Calculated properties

compound & space group & system & method & remark & static dielectric constant & experiment \\
\hline
Cs$_2$ZnSnTe$_4$ & I-42m & - & DFT (PBEsol) & doubtful & 10.7 & - \\
ZnBr$_3$ & C2 & - & DFT (r2SCAN) & - & 6.2 & - \\
CuBiW$_2$O$_8$ & P1 & (001) in-plane biaxial strain of -0.5% & DFT (r2SCAN) & - & 43.5 & - \\
Cd$_2$PbSe$_2$S$_2$ & Fmm2 & - & DFT (r2SCAN) & doubtful & 11.3 & - \\
AgAlSiS4 & I-4 & - & DFT (r2SCAN) & - & 7.4 & - \\
Ruddlesden-Popper Ba$_2$ZrO$_4$ & - & external pressure of 9 GPa & r2SCAN+D3(BJ) & - & 25.4 & - \\
In$_4$GaP$_5$ & I-4 & - & DFT (PBEsol) & doubtful & 14.1 & - \\
SrCaO2 & P4/mmm & - & DFT (r2SCAN) & - & 24.5 & - \\
MgZnCuInS4 & I-4 & - & DFT (PBEsol) & doubtful & 9.7 & - \\
KNa2ZnH5 & Immm & -0.5% biaxial strain in the (001) plane & DFT (r2SCAN) & - & 13.4 & - \\
wurtzite-derived Zn$_2$PN$_3$ & - & (010) in-plane biaxial strain of -2% & DFT (PBEsol) & - & 10.5 & - \\
InGa$_6$P$_7$ & R3m & external pressure of 4 GPa & DFT (PBEsol) & doubtful & 12.4 & - \\
SrPdH$_4$ & Immm & sheared by +3% between the [001] and [100] axes & DFT (r2SCAN) & - & 11.4 & - \\
Sc2In2AlN5 & R-3m & - & DFT (PBEsol) & - & 36.2 & - \\
MoWO$_6$ & P-1 & - & DFT (r2SCAN) & - & 27.1 & - \\
Mg2ZnO3 & Cc & - & DFT (r2SCAN) & - & 6.5 & - \\
BaMg$_4$O$_5$ & C2/m & - & DFT (PBEsol) & - & 15.2 & - \\
LiAg3I4 & I-42m & +2% biaxial strain in the (001) plane & DFT (r2SCAN) & - & 6.1 & - \\
RbInW$_2$O$_8$ & P-3m1 & - & DFT (PBEsol) & - & 6.4 & - \\
Ca$_3$Sc$_4$O$_9$ & R3 & - & DFT (r2SCAN) & - & 17.5 & - \\
α-quartz GeO$_2$ & - & (0001) in-plane biaxial strain of -1.5% & DFT (PBEsol) & - & 6.5 & unstrained GeO2 (P42/mnm): static permittivity 14.5 (single crystal, in the basal plane, infrared reflectance) \\
InCdBiCl$_6$ & P312 & - & DFT (r2SCAN) & - & 15.1 & - \\
Sn$_2$O$_3$ & P2$_1$/c & (001) in-plane biaxial strain of -1.5% & DFT (PBEsol) & - & 20.8 & - \\
HgBe$_3$S$_2$Se$_2$ & Cmm2 & - & DFT (PBEsol) & - & 10.3 & - \\